Simulation summary

PBEsol run on MnSe2 (space group Pnma) finished: average volume per atom = 18.7 A^3/atom; vs experimental value: MnSe2 (Pa-3): volume 22.02 Å³/atom (diffraction)
r2SCAN+rVV10 run on BiMnO3 (space group R3m) finished: average volume per atom = 12.4 A^3/atom
LAK run on Ru (space group Fm-3m) finished: average volume per atom = 14.1 A^3/atom; vs experimental value: Ru (P63/mmc): volume 13.55 Å³/atom (diffraction)
PBE run on Rb2Na2PCl (space group R-3m) finished: average volume per atom = 39.5 A^3/atom
SevenNet-l3i5 (machine-learned potential) run on Cs2PtCl6 (space group Fm-3m) finished: average volume per atom = 32.6 A^3/atom; vs experimental value: volume 29.35 Å³/atom (diffraction)
r2SCAN run on BiSb (space group R3m) finished: average volume per atom = 34.1 A^3/atom
r2SCAN run on AgCuSn (space group I4mm) finished: average volume per atom = 17.8 A^3/atom
PBE run on PdAuPb8 (space group C222) finished: average volume per atom = 29.5 A^3/atom
MACE-MPA-0+D3(BJ) (machine-learned potential) run on ordered Hf0.5Zr0.25Ti0.25O2 (space group P-42m), under uniaxial strain of -1.6% in the [100] direction finished: average volume per atom = 10.8 A^3/atom
rev-vdW-DF2 run on V2NP (space group R-3m) finished: average volume per atom = 11.1 A^3/atom
MACE-MPA-0 (machine-learned potential) run on Na2CoGaO4 (space group P-3m1), pressure: 5 GPa finished: average volume per atom = 10.1 A^3/atom
PET-OMat-S (machine-learned potential) run on Si2AlMo2N5 (space group R3m) finished: average volume per atom = 9.0 A^3/atom
MACE-MPA-0 (machine-learned potential) run on HfSiO4 (space group P21/m) finished: average volume per atom = 10.9 A^3/atom; vs experimental value: HfSiO4 (I41/amd): volume 10.73 Å³/atom (diffraction)
MACE-MPA-0 (machine-learned potential) run on orthorhombic PdGe finished: average volume per atom = 16.5 A^3/atom; vs experimental value: volume 15.75 Å³/atom (diffraction)
PBE+U run on BaCoGe2O6 (space group C2/c) finished: average volume per atom = 13.8 A^3/atom
PBE run on Li2ZrWO6 (space group R3), ε_biax = -1.5% in the (0001) plane finished: average volume per atom = 10.8 A^3/atom